{"compound": "Mn2Co4SnSb", "space_group": "P4/mmm", "method": "PBE", "maximum atomic magnetic moment μ_max [Bohr magnetons]": 3.31, "magnetization [T]": 1.19, "absolute DOS spin polarization at E_F [%]": 100, "E(lowest non-FM order) − E(FM) [meV per magnetic atom]": 89, "experiment": "Co2MnSn0.5Sb0.5 (alloy, Fm-3m): saturation moment per atom 1.315 μB (5 K, SQUID)"}
{"compound": "BaMnO₂", "space_group": "C2/c", "method": "r2SCAN+U", "maximum atomic magnetic moment μ_max [Bohr magnetons]": 3.75, "magnetization [T]": 0.00, "E(lowest non-FM order) − E(FM) [meV per magnetic atom]": -108}
{"compound": "K₂FeVS₄", "space_group": "P4₂22", "method": "HSE06", "maximum atomic magnetic moment μ_max [Bohr magnetons]": 3.47, "magnetization [T]": 0.00, "E(lowest non-FM order) − E(FM) [meV per magnetic atom]": -2}
{"compound": "Pr₂Ni₁₇", "space_group": "P6₃/mmc", "method": "r2SCAN", "remark": "4f moments left out", "maximum atomic magnetic moment μ_max [Bohr magnetons]": 0.66, "magnetization [T]": 0.44, "absolute DOS spin polarization at E_F [%]": 66, "E(lowest non-FM order) − E(FM) [meV per magnetic atom]": 19}
{"compound": "TiPtGa", "space_group": "P63/mmc", "method": "r2SCAN", "maximum atomic magnetic moment μ_max [Bohr magnetons]": 0.64, "magnetization [T]": 0.00, "absolute DOS spin polarization at E_F [%]": 0.0, "E(lowest non-FM order) − E(FM) [meV per magnetic atom]": -6}
{"compound": "Th₂MnSi₅", "space_group": "Amm2", "method": "r2SCAN", "maximum atomic magnetic moment μ_max [Bohr magnetons]": 1.38, "magnetization [T]": 0.00, "absolute DOS spin polarization at E_F [%]": 0.0, "E(lowest non-FM order) − E(FM) [meV per magnetic atom]": -17.6}
{"compound": "Na₂LaFe₃O₉", "space_group": "P3̄m1", "method": "r2SCAN", "maximum atomic magnetic moment μ_max [Bohr magnetons]": 3.03, "magnetization [T]": 0.81, "absolute DOS spin polarization at E_F [%]": 26, "E(lowest non-FM order) − E(FM) [meV per magnetic atom]": 62.7}
{"compound": "Ti₂Co₄CdSn", "space_group": "R3̄m", "method": "r2SCAN", "maximum atomic magnetic moment μ_max [Bohr magnetons]": 1.42, "magnetization [T]": 0.00, "absolute DOS spin polarization at E_F [%]": 0.0, "E(lowest non-FM order) − E(FM) [meV per magnetic atom]": -54}
{"compound": "Rb₂CrO₃", "space_group": "C2/m", "method": "r2SCAN+U", "maximum atomic magnetic moment μ_max [Bohr magnetons]": 1.41, "magnetization [T]": 0.00, "E(lowest non-FM order) − E(FM) [meV per magnetic atom]": -31}
{"compound": "TiCl₃", "space_group": "C2/m", "method": "PBE", "maximum atomic magnetic moment μ_max [Bohr magnetons]": 0.77, "magnetization [T]": 0.11, "E(lowest non-FM order) − E(FM) [meV per magnetic atom]": 0.0}
{"compound": "double perovskite Ca₂FeReO₆", "method": "PBE", "maximum atomic magnetic moment μ_max [Bohr magnetons]": 3.43, "magnetization [T]": 0.30, "absolute DOS spin polarization at E_F [%]": 100, "E(lowest non-FM order) − E(FM) [meV per magnetic atom]": 34, "experiment": "ordered moment 4.2 μB (monoclinic double perovskite, low-temperature phase 2, for Fe, 2 K, neutron powder diffraction), saturation moment per atom 0.22 μB (double perovskite, 4.2 K, at 5 T)"}
{"compound": "Mn₂TiGe", "space_group": "Fm3̄m", "method": "r2SCAN", "maximum atomic magnetic moment μ_max [Bohr magnetons]": 3.16, "magnetization [T]": 1.00, "absolute DOS spin polarization at E_F [%]": 15}
{"compound": "OsO2F", "space_group": "P21/c", "method": "r2SCAN+rVV10", "maximum atomic magnetic moment μ_max [Bohr magnetons]": 0.82, "magnetization [T]": 0.00, "E(lowest non-FM order) − E(FM) [meV per magnetic atom]": -127}
{"compound": "orthorhombic UB₂C", "method": "r2SCAN", "maximum atomic magnetic moment μ_max [Bohr magnetons]": 1.46, "magnetization [T]": 0.00, "absolute DOS spin polarization at E_F [%]": 0.0, "E(lowest non-FM order) − E(FM) [meV per magnetic atom]": -60}
{"compound": "RbFeSBr₂", "space_group": "Immm", "method": "r2SCAN+rVV10", "maximum atomic magnetic moment μ_max [Bohr magnetons]": 3.38, "magnetization [T]": 0.00, "E(lowest non-FM order) − E(FM) [meV per magnetic atom]": -378}
{"compound": "Ni₂₁Ga₂B₆", "space_group": "Fm3̄m", "method": "r2SCAN", "remark": "the magnetic order is undecided", "maximum atomic magnetic moment μ_max [Bohr magnetons]": 0.69, "magnetization [T]": 0.08, "absolute DOS spin polarization at E_F [%]": 33}
{"compound": "Mn₂OCl₄", "space_group": "P1̄", "method": "r2SCAN", "maximum atomic magnetic moment μ_max [Bohr magnetons]": 2.93, "magnetization [T]": 0.00, "E(lowest non-FM order) − E(FM) [meV per magnetic atom]": -156}
{"compound": "EuHO", "space_group": "P4/nmm", "method": "r2SCAN+rVV10", "maximum atomic magnetic moment μ_max [Bohr magnetons]": 6.00, "magnetization [T]": 1.64, "absolute DOS spin polarization at E_F [%]": 99, "E(lowest non-FM order) − E(FM) [meV per magnetic atom]": 15}
{"compound": "La₃Pt₂Ge₅", "space_group": "Cmcm", "method": "r2SCAN", "remark": "the magnetic order is undecided", "maximum atomic magnetic moment μ_max [Bohr magnetons]": 0.18, "magnetization [T]": 0.00, "absolute DOS spin polarization at E_F [%]": 0.0, "E(lowest non-FM order) − E(FM) [meV per magnetic atom]": -1}
{"compound": "MnO", "space_group": "Pm3̄n", "method": "r2SCAN+U", "maximum atomic magnetic moment μ_max [Bohr magnetons]": 4.03, "magnetization [T]": 0.00, "E(lowest non-FM order) − E(FM) [meV per magnetic atom]": -113, "experiment": "MnO (rock-salt, Fm-3m): ordered moment 4.7 μB (for Mn)"}
{"compound": "Cd5Ni2O8", "space_group": "Immm", "method": "r2SCAN+U", "maximum atomic magnetic moment μ_max [Bohr magnetons]": 1.71, "magnetization [T]": 0.00, "E(lowest non-FM order) − E(FM) [meV per magnetic atom]": -7}
{"compound": "Co₂H", "space_group": "Pnnm", "method": "r2SCAN", "maximum atomic magnetic moment μ_max [Bohr magnetons]": 1.70, "magnetization [T]": 1.66, "absolute DOS spin polarization at E_F [%]": 64, "E(lowest non-FM order) − E(FM) [meV per magnetic atom]": 207}
{"compound": "K₄Mn₅Fe₃As₈", "space_group": "C222", "method": "r2SCAN", "maximum atomic magnetic moment μ_max [Bohr magnetons]": 3.94, "magnetization [T]": 0.00, "absolute DOS spin polarization at E_F [%]": 5}
{"compound": "BaSrOs₂O₆", "space_group": "P4/mmm", "method": "r2SCAN", "maximum atomic magnetic moment μ_max [Bohr magnetons]": 0.83, "magnetization [T]": 0.00, "absolute DOS spin polarization at E_F [%]": 0.0, "E(lowest non-FM order) − E(FM) [meV per magnetic atom]": -18}
{"compound": "OsNCl₄", "space_group": "Cmc2₁", "method": "r2SCAN", "maximum atomic magnetic moment μ_max [Bohr magnetons]": 0.29, "magnetization [T]": 0.00, "E(lowest non-FM order) − E(FM) [meV per magnetic atom]": -4}
{"compound": "NaMnTe₂", "space_group": "I2₁2₁2₁", "method": "r2SCAN", "maximum atomic magnetic moment μ_max [Bohr magnetons]": 4.03, "magnetization [T]": 0.00, "E(lowest non-FM order) − E(FM) [meV per magnetic atom]": -2}
{"compound": "Cr₄C₂SCl₂", "space_group": "P6₃/mmc", "method": "r2SCAN+rVV10", "maximum atomic magnetic moment μ_max [Bohr magnetons]": 2.35, "magnetization [T]": 0.00, "E(lowest non-FM order) − E(FM) [meV per magnetic atom]": -299}
{"compound": "Mn₂ThO₆", "space_group": "P3̄1m", "method": "r2SCAN+U", "maximum atomic magnetic moment μ_max [Bohr magnetons]": 2.58, "magnetization [T]": 0.00, "E(lowest non-FM order) − E(FM) [meV per magnetic atom]": -7}
{"compound": "FeCoNi₂", "space_group": "P4/mmm", "method": "r2SCAN", "maximum atomic magnetic moment μ_max [Bohr magnetons]": 3.04, "magnetization [T]": 1.60, "absolute DOS spin polarization at E_F [%]": 54, "E(lowest non-FM order) − E(FM) [meV per magnetic atom]": 127}
{"compound": "CrFe₂GaGe₂", "space_group": "Amm2", "method": "r2SCAN", "remark": "the magnetic order is undecided", "maximum atomic magnetic moment μ_max [Bohr magnetons]": 2.30, "magnetization [T]": 0.00, "absolute DOS spin polarization at E_F [%]": 0.0, "E(lowest non-FM order) − E(FM) [meV per magnetic atom]": -2}
{"compound": "YCo3Cu2", "space_group": "P6/mmm", "method": "r2SCAN", "maximum atomic magnetic moment μ_max [Bohr magnetons]": 1.74, "magnetization [T]": 0.00, "absolute DOS spin polarization at E_F [%]": 0.0, "E(lowest non-FM order) − E(FM) [meV per magnetic atom]": -10}
{"compound": "Sr5Cr3Ru3O17", "space_group": "Cm", "method": "r2SCAN", "maximum atomic magnetic moment μ_max [Bohr magnetons]": 2.12, "magnetization [T]": 0.00}